With PBE+D3(BJ), we obtain for BiSe2 (space group P63/mmc) an energy of formation of -0.06 eV/atom. Calculations on AsB4N2P (space group P1, No. 1) (uniaxial strain ε = +1% along [001]) with DFT-PBEsol yield a longest distance from P to its first shell of neighbours of 2.006 Å and a mean transverse strain of -0.383 %. Calculations on Ta3V (space group P2/m, No. 10) (+1.6% biaxial strain parallel to (001)) with DFT-PBEsol yield a longest distance from Ta to its first shell of neighbours of 3.306 Å and a strain normal to the (001) plane of -1.903 %. With MACE-MPA-0 (machine-learned potential), we obtain for La2O6PbSn (space group R-3, No. 148) (uniaxial strain ε = -1.2% along [11-20]) a volume of 16.6 Å³/atom. With DFT-PBEsol, we obtain for CuRu2 (space group I4/mcm, No. 140) an energy of formation of 0.46 eV/atom. Calculations on B2 RuTa (space group Pm-3m, No. 221) with DFT-PBEsol yield a volume of 15.5 Å³/atom. In the lab, it shows a volume of 16.19 Å³/atom (diffraction). Calculations on GeO6Ru2Sr (space group P4/mmm, No. 123) (external pressure of 2 GPa) with DFT-PBEsol (remark: doubtful) yield a density of states within about 0.2 eV of the Fermi level of 0.530 states/eV per atom and a largest spin moment on one atom of 0.812 μB. With revTPSS, we obtain for AuHf2 (space group I4/mmm, No. 139) (uniaxial [100] strain of -2.25%, laterally clamped) a density of states within about 0.2 eV of the Fermi level of 0.345 states/eV per atom, a mean Fermi velocity of 5.224 10⁵ m/s, an energy relative to the unstrained cell of 7.376 meV/atom and a uniaxial stress, positive in tension of -5.475 GPa. With HSE06+D3(BJ), we obtain for AlAs6In5 (space group P3m1, No. 156) (lattice fixed to that of In5AlP6) a computed smallest direct gap of 1.127 eV. With DFT-PBE, we obtain for BaO6PbSnTi (space group P42/mmc, No. 131) (uniaxial strain ε = -2.4% along [001]) a volume of 13.4 Å³/atom. Calculations on TiCoNiSi6 (space group P3m1) with PET-OMat-S (machine-learned potential) yield a bulk modulus of 136 GPa. With DFT-PBEsol, we obtain for NbO8Ru3 (space group Cmmm, No. 65) (external pressure of 4 GPa) a volume of 10.5 Å³/atom. Calculations on Cu7InO4 (space group R-3m, No. 166) (external pressure of 2 GPa) with DFT-PBE yield a change in volume of -2.891 %. Calculations on BaHf2O6Sr (space group P4/mmm, No. 123) (uniaxial strain ε = -1% along [110]) with HSE06@PBE yield a computed smallest direct gap of 5.617 eV. With DFT-PBE, we obtain for β-Si2Sr (-0.75% biaxial strain parallel to (001)) a volume of 22.7 Å³/atom. When unstrained Si2Sr (I41/amd) is measured, the volume is 22.63 Å³/atom (diffraction). With DFT-PBE, we obtain for Co3NiSi8 (space group C2/m, No. 12) (+1% biaxial strain parallel to (001)) a computed band gap of 0.00 eV. With rSCAN, we obtain for B2 AlPd (+0.5% biaxial strain parallel to (110)) a density of states within about 0.2 eV of the Fermi level of 0.305 states/eV per atom and a mean Fermi velocity of 10.95 10⁵ m/s. With DFT-PBEsol, we obtain for W2MoReTe8 (space group Pm) (remark: doubtful: it includes the strain energy of another functional's geometry) an energy of formation of -0.08 eV/atom. With DFT (r2SCAN), we obtain for HfSe2SnTe2 (space group C2, No. 5) a mean electron mass of 0.54 m_e. With MACE-MPA-0 (machine-learned potential), we obtain for Mn2O6ScY (space group P-3m1, No. 164) (remark: not the ground state) a shear modulus (Hill average) of 66.58 GPa, a Young's modulus (Hill average) of 174.9 GPa, an elastic constant C11 of 226.1 GPa, an elastic constant C12 of 131.2 GPa, an elastic constant C13 of 115.6 GPa and an elastic constant C33 of 229.2 GPa. With r2SCAN+rVV10, we obtain for Ru (space group Fm-3m, No. 225) a density of states within about 0.2 eV of the Fermi level of 1.024 states/eV per atom, a mean Fermi velocity of 7.125 10⁵ m/s, a shear modulus (Hill average) of 194.4 GPa, a Young's modulus (Hill average) of 490.2 GPa, an elastic constant C11 of 510.3 GPa and an elastic constant C12 of 257.8 GPa. Experiment gives Ru (cph, P63/mmc) a Young's modulus of 417 GPa. Experiment gives Ru (hcp, P63/mmc) a shear modulus of 173 GPa. With DFT (r2SCAN), we obtain for a 2D form of Mo2SSe3 (isotropic in-plane strain of -1.5%) a mean electron mass of 0.60 m_e. With DFT-PBEsol, we obtain for O4TiW (space group Cmmm, No. 65) (external pressure of 2 GPa) a volume of 10.6 Å³/atom. Calculations on orthorhombic La2O5Ti (+2% biaxial strain parallel to (010)) with DFT (r2SCAN) yield an energy relative to the unstrained cell of 6.403 meV/atom and a mean in-plane stress, positive in tension of 3.484 GPa. With PET-OMAD-S (machine-learned potential), we obtain for Hf2N6TiZr3 (space group P3m1, No. 156) a volume of 11.2 Å³/atom. With r2SCAN+D3(BJ), we obtain for Al3GaP2Sb2 (space group P-4m2, No. 115) (biaxially strained by +3% in the (001) plane, cell otherwise fixed) a mean electron mass of 0.21 m_e. With hybrid DFT (HSE06), we obtain for Cu4In3GaO8 (space group P2/m) (+2% uniaxial strain along [100]) a computed band gap of 1.74 eV. Calculations on La2O6RuTi (space group P4/mmm, No. 123) (external pressure of 8 GPa) with DFT (r2SCAN) yield a density of states within about 0.2 eV of the Fermi level of 0.252 states/eV per atom. Calculations on Cd2HgSeTe2 (space group P3m1) with revPBE+D3(BJ) (remark: without LO-TO splitting) yield a top optical phonon of 181 cm-1. With GLLB-SC, we obtain for GeSSe (space group C2, No. 5) (C2 ordering) a mean electron mass of 0.65 m_e. With HSE06@PBE, we obtain for a 2D form of InSe a computed smallest direct gap of 2.102 eV. With PW91, we obtain for alpha-Sn a bulk modulus of 37 GPa. In experiments on Sn (Fd-3m), the bulk modulus is 42.6 GPa (α (diamond cubic)).